Simulation summary

[PBE] Mg5O6Zn in C2/m, (1 0 0) slab, d_slab = 9.0 Å: mean distance to the nearest neighbour = 2.048 Å, distance between the film's outermost nuclei = 7.562 Å, shortest distance between two atoms = 2.011 Å
[PBEsol] ordered Hg0.25Zn0.75Te0.25Se0.75 in Cm: electron effective mass = 0.05 electron masses
[HSE06@PBE] wurtzite Si0.5Ge0.5 in P63mc, (10-10) slab, 10.2-Å-thick slab passivated with hydrogen (remark: doubtful: the k-mesh, or the interpolation on it, may be too coarse): electron affinity = 3.3 eV
[HSEsol] ordered Ba0.5Sr0.5TiO3 in Amm2, N dopant on an O site (site 4 of 4), x_N = 8.33%: calculated gap between filled and empty levels = 1.632 eV, net spin moment of the cell = 1 μB, largest spin moment on one atom = 0.543 μB
[PET-OMat-S (machine-learned potential)] ordered GaP0.4As0.4Sb0.2 in I-4m2 (remark: without LO-TO splitting): highest zone-center phonon = 335 cm⁻¹
[MACE-MPA-0 (machine-learned potential)] BiNbO8Si2 in I-4m2: volume = 12 Å³ per atom
[PBE] CdNiSb4 in P21/c, (0 0 1) slab, d_slab = 6.6 Å: work function = 4.6 eV
[HSE06@PBE] NaCl-type calcium selenide, (0 0 1) slab, d_slab = 8.8 Å: calculated band gap = 3.3 eV; vs experiment: bulk CaSe (NaCl structure, Fm-3m): band gap 3.85 eV (2 K, indirect, X-Gamma)
[PBEsol] TiBrCl in P4/nmm, (100) surface, 11.5 Å film: electron affinity = 4.0 eV
[PBE+D3(BJ)] Hf2Zr2SnS10 in P-3m1, neutral Sn-on-Zr antisite, 45-atom cell, from the pure elements: formation energy = 4.0 eV
[MACE-MPA-0+D3(BJ) (machine-learned potential)] Mo2SSe3 in P3m1, Sb substituting for Se (site 1 of 3), 1 in 12: substitution energy = 1.5 eV
[r2SCAN] O4VW in P-6m2, As dopant on an O site (next to 3 W), substituted fraction x = 1/16: density of states within about 0.4 eV of the Fermi level = 0.283 states/eV per atom, spin polarisation near the Fermi level = -24.36 %, net spin moment of the cell = 2.749 μB, largest spin moment on one atom = 0.620 μB
[LDA] BiInMnTe4 in R3m, freestanding sheet, 2 monolayers: density of states within about 0.2 eV of the Fermi level = 0.348 states/eV per atom, spin polarisation near the Fermi level = 24.94 %, largest spin moment on one atom = 4.503 μB
[r2SCAN] ZnCd2Hg3S3Te3 in Cm, neutral Ar interstitial, 36-atom cell: calculated widest gap near the Fermi level = 0.332 eV, calculated gap between filled and empty levels = 0.332 eV
[PBEsol] CrCo2Al in Fm-3m, (110) surface, 6.0 Å film (remark: doubtful): density of states within about 0.2 eV of the Fermi level = 1.123 states/eV per atom, spin polarisation near the Fermi level = 31.61 %, largest spin moment on one atom = 1.990 μB
[optB86b-vdW] InLi in Pm-3m, (1 1 0) slab, d_slab = 4.7 Å (remark: doubtful: it includes the strain energy of another functional's geometry): surface energy = 0.6 J/m²
[HSE06@PBE] alpha-lithium gallate, (11-20) slab, d_slab = 7.3 Å: electron affinity = 3.0 eV
[PBEsol] ordered In0.2Ga0.4Al0.4As in R3m: shear modulus (Hill average) = 37.04 GPa, Young's modulus (Hill average) = 94.04 GPa, elastic constant C11 = 123.3 GPa, elastic constant C12 = 42.81 GPa
[r2SCAN] β-silver telluride in P21/c, (0 0 1) slab, d_slab = 15.2 Å: electron affinity = 4.1 eV
[PBE] tetragonal sodium tantalate: volume = 12 Å³ per atom; vs experiment: NaTaO3 (Pnma): volume 12.54 Å³/atom (diffraction)
[r2SCAN] ordered Ge0.5Si0.5C in R3m, neutral C-site vacancy (next to 3 Ge and 1 Si), periodic cell with 28 atoms: net spin moment of the cell = 2 μB, largest spin moment on one atom = 0.200 μB
[HSE06@PBE] Ge2NOP in Cc, (0 1 0) slab, d_slab = 6.2 Å: calculated smallest direct gap = 2.273 eV
[PBEsol] In3Al2GaS6, sheet (remark: doubtful): ionization energy = 6.7 eV
[HSE06@PBE] MgZnF4 in Cmmm, (100) surface, 6.5 Å film: calculated band gap = 7.1 eV